Computed values

Crystal	Symmetry	System	expt.	Method	Remark	Result
monoclinic Ti₃NbSi₈	Cm, monoclinic	-	-	DFT-LDA	doubtful: it includes the strain energy of another functional's geometry	heat of formation -0.61 eV per atom
Ca3Ga8	Immm	-1% biaxial strain in the (001) plane	-	PET-OMat-S (machine-learned potential)	-	average volume per atom 21.8 Å³ per atom
monoclinic LuV₄Cr₃O₁₂	C2/m, monoclinic	-	-	PBE+U	-	average volume per atom 10.6 Å³ per atom
Hf2ZrTaSe8	-	sheet, -1% uniaxial strain in its plane, at right angles to a shortest lattice vector	-	DFT (PBEsol)	-	near-Fermi-level density of states (DOS, window half-width ≈ 0.2 eV) 0.310 states/eV per atom; E_strained − E_unstrained 0.842 meV per atom; σ_2D (uniaxial, tensile positive) -0.710 N/m
orthorhombic dinickel germanide	Pnma, orthorhombic	-0.75% biaxial strain in the (010) plane	-	DFT (PBE)	-	average volume per atom 11.9 Å³ per atom
orthorhombic chromium diantimonide	Pnn2, orthorhombic	-	CrSb2 (I4/mcm): saturation moment per atom = 0.4 μB (saturation moment)	optB86b-vdW	-	net spin moment 0.00 Bohr magnetons per atom
HfTa4NbC6	P3m1	+2.4% uniaxial strain along [11-20]	-	DFT (PBEsol)	-	near-Fermi-level density of states (DOS, window half-width ≈ 0.4 eV) 0.306 states/eV per atom; E_strained − E_unstrained 9.532 meV per atom; σ (uniaxial, tension positive) 11.36 GPa
RuO2	Pa-3	-	-	LAK	-	near-Fermi-level density of states (DOS, window half-width ≈ 0.4 eV) 0.462 states/eV per atom
orthorhombic Hf₃N₂O₃	Cmcm, orthorhombic	-	-	DFT (PBEsol)	-	conduction-band effective mass 0.87 mₑ
monoclinic HfSnF₈	P2, monoclinic	-	-	HSE06 hybrid DFT	-	calculated direct gap E_g,dir 6.260 eV
rhombohedral Cu₃TeS₃Cl	R3m, rhombohedral	-	highest zone-centre phonon = 359 cm⁻¹ (powder, Raman)	r2SCAN meta-GGA	without LO-TO splitting	top zone-centre optical mode 353 cm-1
monoclinic Ga₂NAs	Cm, monoclinic	-	-	DFT (PBEsol)	-	average volume per atom 16.4 Å³ per atom
sudovikovite (platinum(IV) selenide)	-	-	volume = 20.18 Å³/atom (diffraction)	r2SCAN+rVV10	-	average volume per atom 21.3 Å³ per atom
trigonal AlBNP	P3m1, trigonal	-	-	r2SCAN+rVV10	-	average volume per atom 13.2 Å³ per atom
Ga2AlN3	P3m1	at 8 GPa	-	DFT (PBEsol)	-	unit-cell edge length a 3.119 Å; lattice constant c 15.17 Å; ρ_calc 5.418 g/cm^3; nearest-neighbor distance averaged over all atoms 1.896 Å; shortest Al nearest-neighbour distance 1.873 Å; longest Al–neighbour distance in the first coordination sphere 1.890 Å
fluorite ceric oxide	Fm3̄m, cubic	at 16 GPa	CeO2 (Fm-3m) at ambient pressure: volume = 13.20 Å³/atom (diffraction)	DFT (PBEsol)	-	average volume per atom 12.3 Å³ per atom